First-principles data

In the lab, CS2 (Cmce) shows a highest zone-centre phonon of 1530 cm⁻¹ (ATR infrared). CS2 in P42/mnm was studied in MACE-MPA-0+D3(BJ) (machine-learned potential) (remark: doubtful: it relaxed to a cell whose proportions differ from the given one's by over 8%; without LO-TO splitting), where its maximum zone-center phonon frequency (no LO-TO splitting) equals 1505 1/cm.
orthorhombic PbZn3Se2Te2 in Pmm2 was studied in PET-OMat-S+D3(BJ) (machine-learned potential) (remark: without LO-TO splitting), where its maximum zone-center phonon frequency (no LO-TO splitting) equals 203 1/cm.
triclinic C12H16Cl2AgN4O8 in P-1 was studied in rVV10 (remark: without LO-TO splitting), where its maximum zone-center phonon frequency (no LO-TO splitting) equals 3373 1/cm.
Within LDA, tetragonal Sn2HgS3 in I4/mmm (remark: without LO-TO splitting) is found to have a maximum zone-center phonon frequency (no LO-TO splitting) of 194 1/cm.
Within MACE-MPA-0 (machine-learned potential), Sc3GaO in C2/c (remark: without LO-TO splitting) is found to have a maximum zone-center phonon frequency (no LO-TO splitting) of 430 1/cm.
Within GGA-PBEsol, cubic Ba4AsTe3 in Pm-3m (remark: without LO-TO splitting) is found to have a maximum zone-center phonon frequency (no LO-TO splitting) of 117 1/cm.
Within GGA-PBEsol, rhombohedral KNCO in R3m (remark: without LO-TO splitting) is found to have a maximum zone-center phonon frequency (no LO-TO splitting) of 2203 1/cm.
monoclinic AuAsTe in C2/c was studied in PET-OMAD-S (machine-learned potential) (remark: doubtful: it relaxed to a cell whose proportions differ from the given one's by over 8%; without LO-TO splitting), where its maximum zone-center phonon frequency (no LO-TO splitting) equals 201 1/cm.
Ta2CoZn in P4/mmm was studied in HSE06 (remark: without LO-TO splitting), where its maximum zone-center phonon frequency (no LO-TO splitting) equals 209 1/cm.
Within EAM (force field), monoclinic Ag7Cu3 in C2/m (remark: without LO-TO splitting) is found to have a maximum zone-center phonon frequency (no LO-TO splitting) of 222 1/cm.
Within SevenNet-l3i5 (machine-learned potential), tetragonal Ba6SiGeO2 in P4/mmm (remark: without LO-TO splitting) is found to have a maximum zone-center phonon frequency (no LO-TO splitting) of 254 1/cm.
Within GGA-PBEsol, hexagonal V4ZnC2As in P-6m2 (remark: without LO-TO splitting) is found to have a maximum zone-center phonon frequency (no LO-TO splitting) of 701 1/cm.
Measurements on TlCl (Pm-3m) find a zone-centre TO phonon of 63.71 cm⁻¹. rock-salt TlCl in Fm-3m was studied in GAM (remark: without LO-TO splitting), where its maximum zone-center phonon frequency (no LO-TO splitting) equals 64 1/cm.
Within LDA, AsCl5 in P63/mmc (remark: without LO-TO splitting) is found to have a maximum zone-center phonon frequency (no LO-TO splitting) of 397 1/cm.
C6H4F4Br2Bi2 in P-1 was studied in r2SCAN+D3(BJ)-ATM (remark: without LO-TO splitting), where its maximum zone-center phonon frequency (no LO-TO splitting) equals 3087 1/cm.
Within SevenNet-0 (machine-learned potential), hexagonal Sc6RuSe2 in P-62m (remark: without LO-TO splitting) is found to have a maximum zone-center phonon frequency (no LO-TO splitting) of 228 1/cm.